According to PBE+D3(BJ), AlBNAs (P-6m2) has a lowest zone-center optical phonon frequency (negative if imaginary) of -107.4 cm-1.
According to GFN1-xTB (tight binding), α-W ((110)-plane biaxial strain: -1.5%) has a volume per atom of 16.8 A^3/atom. Experiment gives unstrained W (Im-3m) a volume of 15.85 Å³/atom (diffraction).
According to HSE06@PBE, AlGa3O6 (R3) (+2% biaxial strain in the (0001) plane, other dimensions held) has a calculated E_g (direct) of 4.283 eV. Measurements on Al0.5Ga1.5O3 (alloy, monoclinic beta, C2/m) find a band gap of 5.15 eV (film, XPS energy loss onset).
According to MS2, CsGa7 (R-3m) has a volume per atom of 23.0 A^3/atom. Measurements on CsGa7 (R-3m) find a volume of 22.97 Å³/atom (diffraction).
According to DFT (PBE), SbPO5 (Cc) (using the AsPO5 cell parameters) has a calculated band gap of 1.72 eV.
According to DFT-LDA, CdCuO2 (P-4m2) has a calculated band gap of 0.00 eV.
According to DFT (PBEsol), BaCl2 (P-62m) ([11-20] axis strained uniaxially by -0.5%) has a calculated band gap of 4.41 eV.
According to PET-OMAD-S (machine-learned potential), Hf6CoBi2 (P-62m) (-3% biaxial strain in the (0001) plane) has a volume per atom of 20.3 A^3/atom.
At the DFT (PBEsol) level, RuCoPd2Si8 (P4mm) ((001)-plane biaxial strain: +3%) shows an ε_zz (z normal to the (001) plane) of -4.512 %.
According to SCAN, stishovite (SiO2) (P42/mnm) (remark: doubtful: it includes the strain energy of another functional's geometry) has a total energy with respect to the P1 structure of 64.95 meV atom⁻¹.
According to revTPSS, W3Ni2 (P4/mmm) (remark: doubtful: it includes the strain energy of another functional's geometry) has an E_form of 0.14 eV per atom.
According to r2SCAN meta-GGA, KCu2TaSe4 (Ama2) has a lattice parameter along the a axis of 7.747 Å, a lattice parameter b of 19.12 Å, a c lattice constant of 5.678 Å, a mass density of 5.237 g/cm³, an average nearest-neighbor distance of 2.553 Å and a distance from potassium to the closest atom in its first coordination shell of 3.454 Å. Experiment gives it a = 7.662, b = 18.829, c = 5.66 Å (diffraction, on the paper's own axes).